Mn(N2H5)Cl3·2H2O (P21/c): calculated and measured properties

Volume. In the lab it is 11.33 Å³/atom (293 K, diffraction). Calculations give 10.87 Å³/atom with r²SCAN+U+rVV10.